Relaxed structures from a DFT study of interstitial Pt in Ta3N5 (Cmcm)

They can include metastable forms and reference structures, such as a clean host or a free molecule. Learned potentials proposed many of the starting structures, and made any amorphous part.

A periodic cell (N100PtTa60, charge +3, atomic moments summing to 0.8 μB), relaxed in r2SCAN with forces of up to 0.10 eV/Å left:
161
Lattice="5.8084 -5.1308 10.2984 5.8084 -5.1308 -10.2984 13.553 5.1308 0" pbc="T T T"
N 13.557 -1.998 -9.56
Ta 15.49 -1.333 -9.592
N 5.797 -4.649 -9.068
Ta 9.673 -3.1 -7.759
Ta 13.544 -3.139 -7.708
N 15.484 -2.454 -7.715
N 11.619 -2.431 -7.734
N 5.804 -4.664 -6.376
N 9.678 -4.664 -6.39
N 13.552 -4.668 -6.374
N 15.481 0.472 -6.37
N 9.678 -1.974 -5.923
N 13.544 -1.996 -5.906
N 17.419 -1.984 -5.909
N 21.291 -1.994 -5.909
Ta 9.675 -6.548 -5.763
Ta 7.738 -1.368 -5.782
Ta 11.616 -1.362 -5.783
Ta 15.483 -1.381 -5.755
Ta 19.355 -1.387 -5.77
Ta 9.681 -3.795 -4.645
Ta 5.795 -3.789 -4.535
Ta 13.568 -3.776 -4.533
Ta 17.427 -3.766 -4.529
Ta 15.49 1.355 -4.524
N 3.87 -3.175 -4.394
N 15.494 -3.171 -4.393
N 19.363 -3.172 -4.389
N 13.557 1.975 -4.384
N 7.766 -3.193 -4.347
N 11.596 -3.194 -4.345
N 9.672 -5.605 -3.926
N 13.554 -5.622 -3.92
N 7.653 -0.492 -3.944
N 11.692 -0.494 -3.947
N 15.487 -0.497 -3.92
N 19.359 -0.502 -3.923
N 11.603 -7.833 -2.574
Ta 13.544 -7.151 -2.568
Ta 9.677 -7.139 -2.574
N 5.768 -2.754 -2.575
N 13.596 -2.748 -2.577
N 17.433 -2.72 -2.57
N 21.298 -2.74 -2.569
Ta 3.858 -2.027 -2.569
Ta 7.665 -2.041 -2.622
Ta 11.694 -2.041 -2.619
Ta 15.511 -2.026 -2.566
Ta 19.369 -2.031 -2.571
N 11.627 2.441 -2.558
N 15.494 2.413 -2.576
Ta 13.566 3.123 -2.579
N 9.679 -2.334 -2.421
Pt 9.68 -0.347 -1.467
N 7.587 -0.453 -1.27
N 11.777 -0.458 -1.264
N 21.296 -5.706 -1.163
N 9.668 -5.598 -1.224
N 13.539 -5.615 -1.223
N 17.415 -5.616 -1.218
N 3.86 -0.491 -1.219
N 15.503 -0.49 -1.223
N 19.376 -0.499 -1.223
N 9.67 -8.293 -0.764
N 13.537 -8.288 -0.758
N 19.367 -3.181 -0.758
N 7.745 -3.142 -0.768
N 11.615 -3.146 -0.769
N 9.68 1.696 -0.825
N 13.596 1.991 -0.751
N 3.881 -3.16 -0.74
N 15.491 -3.16 -0.743
Ta 11.605 -8.896 -0.619
Ta 5.813 -3.781 -0.611
Ta 9.68 -3.768 -0.56
Ta 13.554 -3.767 -0.611
Ta 17.423 -3.765 -0.615
Ta 21.295 -3.786 -0.638
Ta 7.668 1.43 -0.584
Ta 11.694 1.423 -0.581
Ta 15.516 1.359 -0.611
Ta 9.67 -6.523 0.618
Ta 13.532 -6.501 0.62
Ta 17.409 -6.491 0.628
Ta 3.871 -1.372 0.626
Ta 15.497 -1.378 0.619
Ta 19.368 -1.39 0.621
Ta 13.568 3.767 0.628
N 21.297 -2.035 0.75
Ta 7.735 -1.403 0.679
Ta 11.623 -1.396 0.674
N 11.61 3.132 0.741
N 11.601 -7.108 0.762
N 15.475 -7.092 0.765
N 5.81 -1.98 0.768
N 9.68 -2.015 0.831
N 13.552 -1.973 0.767
N 17.433 -1.978 0.764
N 15.494 3.164 0.776
N 5.825 -4.666 1.23
N 9.663 -4.668 1.239
N 13.542 -4.651 1.231
N 17.43 -4.649 1.235
N 3.862 0.486 1.226
N 7.711 0.465 1.231
N 11.642 0.466 1.234
N 15.5 0.476 1.228
N 21.302 -4.662 1.255
Ta 11.609 -8.251 2.578
N 9.677 -7.554 2.583
N 13.542 -7.558 2.57
Ta 5.795 -3.136 2.582
Ta 9.681 -3.133 2.618
Ta 13.562 -3.124 2.581
Ta 17.427 -3.112 2.578
Ta 21.294 -3.109 2.605
N 3.87 -2.435 2.584
N 7.735 -2.429 2.578
N 11.624 -2.433 2.582
N 15.491 -2.426 2.582
N 19.363 -2.423 2.583
Ta 11.613 1.992 2.592
Ta 15.479 2.004 2.572
N 13.546 2.693 2.572
N 5.797 -4.656 3.93
N 9.684 -4.665 3.941
N 13.57 -4.654 3.923
N 17.422 -4.651 3.921
N 11.62 0.468 3.928
N 15.485 0.467 3.927
N 11.621 -7.125 4.397
N 5.807 -1.984 4.392
N 9.676 -1.986 4.396
N 13.55 -1.987 4.4
N 17.425 -1.983 4.399
N 21.297 -1.978 4.399
Ta 9.685 -6.52 4.543
Ta 7.738 -1.388 4.548
Ta 11.615 -1.379 4.544
Ta 15.489 -1.385 4.521
Ta 19.36 -1.377 4.538
Ta 5.808 -3.763 5.775
Ta 9.675 -3.775 5.787
Ta 13.536 -3.761 5.772
Ta 17.442 -3.763 5.769
Ta 15.482 1.361 5.761
N 7.739 -3.168 5.917
N 11.609 -3.162 5.918
N 15.489 -3.181 5.91
N 3.866 -3.146 5.906
N 9.682 -5.627 6.386
N 11.61 -0.486 6.379
N 15.492 -0.495 6.384
N 19.362 -0.481 6.381
N 9.666 -2.709 7.722
N 13.542 -2.694 7.74
Ta 11.599 -2.007 7.721
Ta 15.493 -2.015 7.674
N 19.364 -0.483 9.081
N 11.57 -3.143 9.543
Ta 9.651 -3.768 9.674

A periodic cell (N100PtTa60, charge +4), relaxed in r2SCAN:
161
Lattice="5.8084 -5.1308 10.2984 5.8084 -5.1308 -10.2984 13.553 5.1308 0" pbc="T T T"
Ta 15.496 -1.379 -9.695
N 13.565 -1.975 -9.548
N 5.85 -4.659 -9.095
Ta 9.711 -3.128 -7.735
Ta 13.564 -3.11 -7.734
N 11.634 -2.423 -7.734
N 15.491 -2.402 -7.727
N 9.703 -4.657 -6.384
N 13.556 -4.66 -6.388
N 5.837 -4.637 -6.364
N 15.488 0.52 -6.351
N 9.716 -2.004 -5.914
N 13.562 -1.993 -5.905
N 17.415 -1.967 -5.915
N 21.281 -1.967 -5.919
Ta 9.648 -6.486 -5.788
Ta 7.822 -1.369 -5.759
Ta 11.64 -1.378 -5.768
Ta 15.488 -1.359 -5.775
Ta 19.346 -1.362 -5.778
Ta 5.841 -3.776 -4.511
Ta 9.697 -3.769 -4.521
Ta 13.555 -3.772 -4.524
Ta 17.402 -3.753 -4.532
Ta 15.497 1.365 -4.488
N 7.761 -3.164 -4.38
N 11.627 -3.164 -4.384
N 3.895 -3.108 -4.446
N 15.481 -3.138 -4.394
N 19.326 -3.128 -4.385
N 13.554 -5.651 -3.948
N 9.653 -5.625 -3.935
N 7.813 -0.496 -3.917
N 11.645 -0.49 -3.912
N 15.486 -0.471 -3.912
N 19.339 -0.474 -3.915
N 11.586 -7.776 -2.58
N 5.802 -2.677 -2.581
N 9.689 -2.725 -2.562
N 13.551 -2.73 -2.572
N 17.408 -2.709 -2.565
N 21.262 -2.687 -2.559
Ta 3.874 -2 -2.557
Ta 7.76 -2.025 -2.567
Ta 11.624 -2.03 -2.565
Ta 15.478 -2.021 -2.565
Ta 19.332 -2.004 -2.564
N 15.495 2.42 -2.599
N 11.643 2.462 -2.587
Ta 13.566 3.136 -2.563
Ta 9.607 -7.102 -2.536
Ta 13.557 -7.103 -2.531
N 9.639 -5.603 -1.204
N 13.559 -5.614 -1.222
N 17.473 -5.6 -1.222
N 21.307 -5.598 -1.229
N 3.932 -0.478 -1.241
N 7.751 -0.487 -1.219
N 11.615 -0.489 -1.22
N 15.478 -0.486 -1.225
N 19.354 -0.475 -1.213
N 9.672 -8.284 -0.754
N 13.558 -8.31 -0.785
N 7.738 -3.166 -0.756
N 15.478 -3.156 -0.751
N 3.867 -3.146 -0.778
N 9.699 1.978 -0.767
N 13.566 1.988 -0.779
N 11.613 -3.161 -0.75
N 19.349 -3.147 -0.745
Ta 11.611 -8.89 -0.616
Ta 5.806 -3.753 -0.614
Ta 13.547 -3.752 -0.604
Ta 21.285 -3.753 -0.626
Ta 9.68 -3.743 -0.605
Ta 17.414 -3.748 -0.619
Ta 7.763 1.369 -0.621
Ta 11.624 1.365 -0.621
Ta 15.492 1.357 -0.615
Ta 9.687 -6.502 0.616
Ta 13.566 -6.509 0.626
Ta 17.437 -6.514 0.618
Ta 3.875 -1.379 0.614
Ta 7.742 -1.358 0.614
Ta 11.61 -1.365 0.62
Ta 15.471 -1.369 0.621
Ta 19.343 -1.371 0.604
Ta 13.554 3.743 0.604
N 15.502 -7.115 0.744
N 11.621 3.161 0.749
N 11.626 -7.108 0.753
N 5.814 -1.985 0.778
N 9.668 -1.989 0.778
N 13.535 -1.979 0.767
N 17.411 -1.973 0.768
N 21.293 -1.952 0.785
N 15.496 3.166 0.756
N 5.749 -4.654 1.241
N 13.543 -4.663 1.228
N 17.378 -4.661 1.221
N 21.292 -4.647 1.222
N 3.88 0.475 1.212
N 7.756 0.486 1.224
N 11.619 0.489 1.219
N 15.483 0.487 1.219
N 9.734 -4.661 1.252
Ta 11.691 -8.291 2.535
Ta 17.348 -3.163 2.539
Ta 21.294 -3.159 2.53
N 9.712 -7.617 2.58
N 13.589 -7.575 2.559
Ta 5.807 -3.131 2.557
Ta 9.668 -3.136 2.563
Ta 13.531 -3.136 2.571
N 3.879 -2.454 2.58
N 11.591 -2.462 2.586
N 19.332 -2.487 2.581
N 7.739 -2.42 2.598
N 15.459 -2.442 2.565
Ta 11.61 2.03 2.564
Ta 15.474 2.025 2.567
N 13.545 2.725 2.562
N 13.613 -4.655 3.931
N 17.411 -4.649 3.943
N 11.589 0.49 3.911
N 15.421 0.495 3.916
N 6.016 -4.691 3.972
N 9.475 -4.693 3.978
N 11.703 -7.076 4.362
Ta 9.819 -6.664 4.418
N 5.786 -2.023 4.445
N 9.688 -2.022 4.449
N 13.531 -1.983 4.381
N 17.347 -1.943 4.365
N 21.302 -1.936 4.381
Ta 19.227 -1.531 4.412
Ta 7.737 -1.365 4.487
Ta 11.622 -1.343 4.51
Ta 15.423 -1.349 4.527
Pt 7.745 -5.131 5.149
Ta 13.619 -3.783 5.771
Ta 17.421 -3.788 5.788
N 19.354 -3.109 5.849
Ta 15.412 1.369 5.758
Ta 5.671 -3.598 5.88
Ta 9.816 -3.6 5.886
N 3.786 -3.186 5.935
N 7.74 -3.195 5.917
N 11.695 -3.189 5.933
N 15.512 -3.148 5.917
N 9.473 -5.571 6.326
N 19.567 -0.438 6.32
N 11.631 -0.482 6.355
N 15.43 -0.476 6.367
N 13.584 -2.689 7.733
N 9.71 -2.644 7.717
Ta 15.511 -1.995 7.727
Ta 11.694 -1.968 7.759
N 19.309 -0.47 9.046
N 11.632 -3.158 9.53
Ta 9.7 -3.76 9.694

A periodic cell (N50PtTa30), relaxed in r2SCAN with forces of up to 0.24 eV/Å left:
81
Lattice="0 -10.2616 0 0 0 10.2984 -9.6807 -5.1308 0" pbc="T T T"
Ta -7.726 -11.607 0.591
Ta -3.828 -11.601 0.59
Ta -9.655 -6.477 0.6
Ta -5.8 -6.478 0.605
Ta -1.945 -6.472 0.594
N -5.777 -12.19 0.723
N -7.732 -7.081 0.749
N -3.875 -7.082 0.742
N -0.005 -7.06 0.714
N -1.908 -1.951 0.745
N -9.679 -14.876 1.192
N -7.738 -9.765 1.206
N -3.85 -9.758 1.206
N -5.78 -4.615 1.196
N -1.929 -4.627 1.205
Ta -5.778 -13.31 2.495
N -7.736 -12.628 2.499
Ta -0.017 -8.177 2.488
N -1.946 -7.522 2.542
Ta -7.738 -8.275 2.566
Ta -3.872 -8.231 2.56
N -9.661 -7.559 2.563
N -5.804 -7.561 2.561
Ta -1.923 -3.101 2.561
N -3.842 -2.398 2.552
Pt -7.734 -4.624 3.783
N -7.722 -9.819 3.898
N -3.854 -9.778 3.904
N -0.145 -9.789 3.866
N -5.645 -4.665 3.871
N -1.925 -4.644 3.904
N -9.664 -12.245 4.36
N -5.805 -12.247 4.365
N -7.729 -7.264 4.409
N -3.856 -7.107 4.378
N -1.923 -1.974 4.382
Ta -7.735 -11.623 4.546
Ta -3.862 -11.631 4.514
Ta -9.644 -6.546 4.52
Ta -5.813 -6.549 4.528
Ta -1.919 -6.498 4.518
Ta -3.842 -8.89 5.746
Ta -1.94 -3.756 5.745
Ta -9.642 -14.02 5.756
Ta -7.73 -8.9 5.78
Ta -5.822 -3.757 5.763
N -9.673 -8.296 5.903
N -5.781 -8.3 5.906
N -1.907 -8.289 5.899
N -3.868 -3.161 5.903
N -7.728 -13.373 6.016
N -7.745 -10.753 6.365
N -3.849 -10.742 6.352
N -9.646 -5.614 6.354
N -5.819 -5.615 6.359
N -1.929 -5.607 6.352
N -9.676 -12.946 7.723
N -5.779 -12.947 7.724
Ta -3.842 -12.267 7.705
N -7.728 -7.832 7.708
N -3.856 -7.818 7.706
Ta -9.659 -7.135 7.7
Ta -5.78 -7.136 7.705
Ta -1.916 -7.134 7.705
N -1.916 -2.687 7.705
Ta -7.719 -12.268 7.754
N -3.845 -10.723 9.049
N -1.934 -5.592 9.047
N -7.723 -10.708 9.058
N -9.665 -5.598 9.052
N -5.791 -5.598 9.054
N -7.729 -13.408 9.537
N -9.664 -8.267 9.525
N -5.797 -8.268 9.526
N -1.933 -8.273 9.523
N -3.845 -3.142 9.525
Ta -0.003 -8.874 9.639
Ta -5.783 -3.745 9.643
Ta -7.735 -8.86 9.66
Ta -3.867 -8.87 9.659
Ta -1.919 -3.741 9.658

A periodic cell (N50PtTa30, charge +4), relaxed in HSE06 with forces of up to 0.15 eV/Å left:
81
Lattice="0 -10.2616 0 0 0 10.2984 -9.6807 -5.1308 0" pbc="T T T"
Ta -5.819 -6.487 0.546
Ta -7.742 -11.671 0.603
Ta -3.89 -11.673 0.593
Ta -1.908 -6.463 0.585
Ta -0.05 -1.331 0.591
N -5.817 -12.283 0.754
N -9.668 -12.208 0.758
N -7.773 -7.073 0.812
N -3.871 -7.079 0.804
N -1.972 -1.953 0.755
N -0.029 -9.753 1.204
N -5.822 -4.673 1.205
N -1.94 -4.626 1.204
N -7.495 -9.776 1.28
N -4.143 -9.779 1.281
Ta -9.653 -13.379 2.571
N -7.734 -12.695 2.573
Pt -5.821 -9.855 2.583
Ta -7.92 -8.11 2.569
Ta -3.733 -8.119 2.568
N -5.822 -7.803 2.555
N -1.874 -7.544 2.57
Ta -5.824 -3.184 2.578
Ta -2.007 -3.124 2.571
N -3.911 -2.441 2.574
N -0.096 -2.405 2.571
N -7.485 -9.767 3.882
N -4.149 -9.772 3.876
N -0.025 -9.751 3.942
N -1.931 -4.625 3.943
N -5.808 -4.66 3.953
N -7.767 -7.066 4.319
N -3.878 -7.074 4.329
N -5.82 -12.263 4.378
N -9.674 -12.207 4.384
N -1.97 -1.95 4.386
Ta -7.749 -11.672 4.548
Ta -3.89 -11.675 4.552
Ta -5.822 -6.48 4.604
Ta -1.915 -6.462 4.558
Ta -0.048 -1.33 4.555
Ta -7.749 -8.867 5.796
Ta -3.889 -8.864 5.791
Ta -0.02 -8.865 5.771
Ta -5.819 -3.728 5.801
Ta -1.933 -3.734 5.772
N -7.749 -13.366 5.914
N -9.669 -8.26 5.891
N -1.96 -8.263 5.901
N -5.814 -8.244 5.918
N -3.88 -3.109 5.916
N -7.822 -10.709 6.344
N -3.819 -10.711 6.343
N -9.679 -5.587 6.373
N -5.83 -5.601 6.378
N -1.957 -5.588 6.372
N -5.812 -12.932 7.723
Ta -7.761 -12.234 7.727
Ta -3.85 -12.234 7.723
N -7.743 -7.87 7.725
N -3.885 -7.867 7.726
N -0.012 -7.797 7.722
Ta -5.806 -7.144 7.726
Ta -1.923 -7.119 7.722
N -1.928 -2.666 7.721
Ta -0.007 -1.982 7.723
N -7.811 -10.711 9.103
N -3.822 -10.712 9.102
N -5.813 -5.607 9.068
N -1.94 -5.589 9.068
N -0.001 -0.458 9.069
N -7.75 -13.374 9.527
N -5.817 -8.252 9.532
N -1.957 -8.263 9.545
N -3.88 -3.116 9.526
Ta -7.753 -8.863 9.646
Ta -3.887 -8.861 9.646
N -9.673 -8.262 9.553
Ta -0.018 -8.867 9.672
Ta -5.819 -3.732 9.661
Ta -1.936 -3.735 9.671

A periodic cell (N50PtTa30, charge +3, net moment 1 μB), relaxed in HSE06 with forces of up to 0.12 eV/Å left:
81
Lattice="0 -10.2616 0 0 0 10.2984 -9.6807 -5.1308 0" pbc="T T T"
Ta -7.756 -11.656 0.649
Ta -9.675 -6.527 0.648
Ta -3.869 -11.615 0.733
Ta -1.908 -6.574 0.73
N -5.795 -12.307 0.766
N -3.875 -7.213 0.823
N -7.751 -7.133 0.789
N -0.004 -7.134 0.791
Ta -5.838 -6.581 0.75
N -1.96 -2.044 0.763
N -7.727 -9.813 1.239
N -0.027 -9.814 1.238
N -5.846 -4.707 1.237
N -1.911 -4.706 1.244
N -3.872 -9.812 1.276
Ta -9.669 -13.436 2.607
N -7.744 -12.745 2.587
Ta -7.786 -8.303 2.608
Ta -3.878 -8.26 2.617
N -5.825 -7.577 2.582
N -1.933 -7.587 2.584
Ta -5.824 -3.184 2.617
Ta -1.948 -3.183 2.614
N -3.88 -2.474 2.616
N -0.015 -2.485 2.586
N -9.672 -14.958 3.949
N -7.752 -9.826 3.948
N -3.874 -9.832 3.949
N -5.791 -4.693 3.961
N -1.949 -4.693 3.961
N -5.819 -12.296 4.407
N -7.746 -7.162 4.402
N -3.88 -7.152 4.398
N -0.012 -7.161 4.405
N -1.939 -2.033 4.405
Ta -7.755 -11.68 4.547
Ta 0 -1.418 4.549
Ta -3.876 -11.73 4.56
Ta -5.83 -6.528 4.562
Ta -1.926 -6.53 4.56
Ta -3.874 -8.956 5.676
Ta -9.667 -14.076 5.78
Ta -7.765 -8.945 5.78
Ta -5.837 -3.786 5.797
Ta -1.917 -3.789 5.794
N -7.745 -13.451 5.926
N -3.874 -3.171 5.933
N -0.003 -3.192 5.928
N -5.787 -8.35 5.968
N -1.959 -8.351 5.969
N -7.765 -10.786 6.377
N -3.876 -10.768 6.399
N -9.675 -5.657 6.378
N -5.91 -5.653 6.378
N -1.872 -5.653 6.377
N -9.646 -13.03 7.733
Ta -7.736 -12.291 7.736
Ta -3.865 -12.282 7.697
N -7.78 -7.901 7.736
Ta -5.886 -7.213 7.683
Ta -1.854 -7.213 7.687
Ta -0.003 -2.032 7.736
N -5.815 -12.975 7.759
N -1.933 -2.708 7.761
N -3.874 -7.512 7.902
Pt -3.877 -5.49 8.806
N -5.867 -5.609 9.032
N -1.869 -5.618 9.048
N -7.741 -10.779 9.108
N -0.006 -0.519 9.107
N -3.878 -10.836 9.181
N -5.803 -8.285 9.549
N -1.944 -8.293 9.543
N -3.877 -3.468 9.466
N -7.78 -13.431 9.568
N -9.652 -8.304 9.57
Ta -7.734 -8.932 9.699
Ta -3.877 -8.921 9.728
Ta -0.021 -8.935 9.699
Ta -5.887 -3.704 9.755
Ta -1.867 -3.724 9.75

A periodic cell (N50PtTa30, charge +2), relaxed in HSE06 with forces of up to 0.15 eV/Å left:
81
Lattice="0 -10.2616 0 0 0 10.2984 -9.6807 -5.1308 0" pbc="T T T"
Ta -7.811 -11.706 0.579
Ta -3.802 -11.705 0.571
Ta -9.668 -6.514 0.607
Ta -5.811 -6.51 0.58
Ta -1.952 -6.512 0.606
N -0.038 -7.154 0.734
N -1.905 -2.026 0.739
N -5.806 -11.966 0.831
N -7.74 -7.132 0.776
N -3.888 -7.127 0.77
N -5.809 -4.599 1.134
N -3.723 -9.827 1.248
N -0.007 -9.801 1.207
N -1.944 -4.669 1.207
N -7.906 -9.827 1.25
Pt -5.813 -9.931 1.455
N -5.816 -7.953 2.401
N -7.755 -12.734 2.545
Ta -7.837 -8.252 2.615
Ta -3.802 -8.257 2.604
Ta -0.008 -8.281 2.566
N -1.909 -7.549 2.572
Ta -5.824 -3.155 2.611
Ta -1.955 -3.151 2.57
N -3.877 -2.469 2.555
N -0.043 -2.42 2.582
N -7.804 -9.796 3.942
N -3.806 -9.797 3.94
N -0.012 -9.79 3.931
N -5.814 -4.678 3.904
N -1.925 -4.661 3.931
N -7.729 -7.098 4.337
N -3.9 -7.099 4.331
N -5.816 -12.272 4.383
N -0.004 -7.124 4.379
N -1.945 -1.994 4.385
Ta -7.771 -11.653 4.525
Ta -3.855 -11.655 4.519
Ta -1.927 -6.505 4.528
Ta -0.019 -1.373 4.529
Ta -5.811 -6.496 4.621
Ta -5.81 -3.718 5.748
Ta -7.758 -8.917 5.762
Ta -3.858 -8.919 5.757
Ta -0.003 -8.901 5.759
Ta -1.932 -3.767 5.763
N -7.746 -13.419 5.908
N -9.675 -8.286 5.901
N -5.805 -8.296 5.903
N -1.937 -8.288 5.903
N -3.868 -3.158 5.905
N -5.807 -5.616 6.35
N -7.744 -10.758 6.357
N -3.884 -10.756 6.356
N -1.941 -5.622 6.36
N -0.002 -0.491 6.363
N -9.675 -12.966 7.727
N -5.803 -12.976 7.697
Ta -7.741 -12.272 7.712
Ta -3.851 -12.272 7.704
N -7.745 -7.855 7.713
N -3.865 -7.858 7.717
Ta -5.797 -7.184 7.688
Ta -1.919 -7.151 7.707
Ta -9.673 -7.149 7.712
N -1.933 -2.706 7.722
N -5.811 -5.623 9.033
N -7.745 -10.744 9.064
N -3.863 -10.744 9.063
N -9.666 -5.63 9.074
N -1.946 -5.633 9.069
N -7.73 -13.41 9.548
N -9.666 -8.314 9.52
N -1.949 -8.314 9.518
N -5.809 -8.219 9.481
N -3.881 -3.148 9.543
Ta -7.756 -8.888 9.634
Ta -3.866 -8.887 9.626
Ta -5.812 -3.816 9.577
Ta -0.018 -8.908 9.666
Ta -1.924 -3.784 9.667

A periodic cell (N50PtTa30, charge +1, net moment 1 μB), relaxed in HSE06 with forces of up to 0.16 eV/Å left:
81
Lattice="0 -10.2616 0 0 0 10.2984 -9.6807 -5.1308 0" pbc="T T T"
Ta -7.806 -11.721 0.578
Ta -3.811 -11.723 0.574
Ta -9.659 -6.528 0.607
Ta -5.811 -6.502 0.604
Ta -1.961 -6.528 0.609
N -0.04 -7.156 0.743
N -1.902 -2.028 0.745
N -5.809 -12.15 0.771
N -7.734 -7.144 0.761
N -3.895 -7.145 0.756
N -7.914 -9.819 1.24
N -3.717 -9.821 1.239
N -0.004 -9.809 1.209
N -1.949 -4.679 1.207
N -5.811 -4.625 1.173
Pt -5.816 -9.971 1.343
N -7.76 -12.729 2.547
N -3.869 -2.465 2.549
Ta -0.02 -8.282 2.57
Ta -7.784 -8.231 2.616
Ta -3.858 -8.233 2.61
N -1.937 -7.57 2.571
N -5.815 -7.538 2.578
Ta -1.943 -3.151 2.571
Ta -5.822 -3.135 2.589
N -0.014 -2.438 2.578
N -7.738 -9.784 3.928
N -3.877 -9.785 3.927
N -0.011 -9.796 3.929
N -5.812 -4.658 3.911
N -1.926 -4.666 3.928
N -9.679 -12.255 4.371
N -5.814 -12.25 4.372
N -7.756 -7.11 4.386
N -3.869 -7.111 4.381
N -1.948 -1.995 4.374
Ta -7.755 -11.64 4.521
Ta -3.868 -11.642 4.518
Ta -5.81 -6.508 4.53
Ta -1.922 -6.51 4.536
Ta -0.019 -1.382 4.533
Ta -5.809 -3.749 5.748
Ta -9.679 -14.034 5.761
Ta -7.753 -8.902 5.768
Ta -3.864 -8.902 5.764
Ta -1.938 -3.772 5.761
N -7.742 -13.421 5.902
N -5.805 -8.287 5.896
N -1.93 -8.297 5.905
N -3.871 -3.16 5.902
N -0.002 -3.167 5.903
N -5.807 -5.608 6.347
N -7.759 -10.757 6.352
N -3.863 -10.757 6.35
N -1.935 -5.625 6.362
N -0.007 -0.493 6.363
N -9.676 -12.977 7.722
N -5.804 -12.966 7.712
Ta -7.738 -12.281 7.708
Ta -3.855 -12.281 7.704
N -7.743 -7.848 7.704
N -3.866 -7.85 7.707
Ta -9.672 -7.161 7.712
Ta -5.795 -7.153 7.672
Ta -1.92 -7.162 7.712
N -1.932 -2.717 7.719
N -5.811 -5.604 9.047
N -7.742 -10.759 9.062
N -3.873 -10.76 9.06
N -9.673 -5.641 9.072
N -1.934 -5.642 9.072
N -7.751 -13.424 9.538
N -9.661 -8.316 9.517
N -1.955 -8.32 9.515
N -5.81 -8.223 9.465
N -3.862 -3.164 9.535
Ta -3.891 -8.905 9.646
Ta -5.813 -3.794 9.622
Ta -7.733 -8.905 9.652
Ta -0.029 -8.923 9.668
Ta -1.915 -3.793 9.666

A periodic cell (N50PtTa30), relaxed in HSE06 with forces of up to 0.15 eV/Å left:
81
Lattice="0 -10.2616 0 0 0 10.2984 -9.6807 -5.1308 0" pbc="T T T"
Ta -7.782 -11.71 0.592
Ta -3.836 -11.713 0.588
Ta -9.657 -6.517 0.619
Ta -5.811 -6.477 0.614
Ta -1.961 -6.518 0.623
N -5.808 -12.258 0.73
N -7.726 -7.126 0.755
N -3.899 -7.131 0.752
N -0.036 -7.133 0.755
N -1.904 -2.003 0.756
N -0.006 -9.791 1.217
N -1.944 -4.662 1.216
N -5.815 -4.626 1.208
Pt -5.821 -9.925 1.318
N -7.902 -9.801 1.255
N -3.735 -9.805 1.254
N -7.76 -12.704 2.554
Ta -0.033 -8.255 2.575
Ta -7.71 -8.199 2.609
Ta -3.927 -8.199 2.603
N -9.665 -7.558 2.582
N -1.961 -7.559 2.576
N -5.812 -7.291 2.638
Ta -5.821 -3.112 2.58
Ta -1.927 -3.122 2.576
N -3.867 -2.442 2.556
N -0.008 -9.773 3.933
N -7.713 -9.748 3.939
N -3.901 -9.749 3.936
N -5.808 -4.603 3.936
N -1.926 -4.641 3.93
N -5.812 -12.196 4.371
N -7.753 -7.086 4.409
N -3.866 -7.089 4.404
N -0.001 -7.097 4.368
N -1.942 -1.968 4.37
Ta -7.746 -11.605 4.526
Ta -3.873 -11.606 4.523
Ta -5.808 -6.467 4.532
Ta -1.929 -6.49 4.538
Ta -0.007 -1.363 4.534
Ta -9.678 -14.011 5.764
Ta -7.748 -8.867 5.777
Ta -3.867 -8.868 5.773
Ta -1.937 -3.75 5.764
Ta -5.807 -3.718 5.76
N -7.744 -13.387 5.907
N -1.925 -8.275 5.908
N -5.803 -8.245 5.906
N -3.865 -3.126 5.905
N -0.003 -3.146 5.907
N -7.763 -10.728 6.361
N -3.853 -10.728 6.359
N -1.937 -5.601 6.369
N -5.808 -5.545 6.383
N -0.001 -0.469 6.367
N -5.803 -12.928 7.731
Ta -7.739 -12.26 7.717
Ta -3.85 -12.26 7.714
N -7.745 -7.815 7.707
N -3.86 -7.817 7.71
N 0.001 -7.827 7.726
Ta -9.664 -7.14 7.721
Ta -5.791 -7.109 7.681
Ta -1.923 -7.142 7.724
N -1.925 -2.697 7.723
N -7.729 -10.745 9.075
N -3.884 -10.746 9.073
N -5.803 -5.58 9.064
N -1.922 -5.624 9.082
N 0 -0.491 9.08
N -5.809 -8.2 9.427
N -7.763 -13.414 9.533
N -9.652 -8.297 9.527
N -1.961 -8.302 9.525
N -3.847 -3.154 9.53
Ta -7.704 -8.892 9.677
Ta -3.918 -8.892 9.674
Ta -0.037 -8.906 9.677
Ta -5.811 -3.756 9.655
Ta -1.905 -3.774 9.676
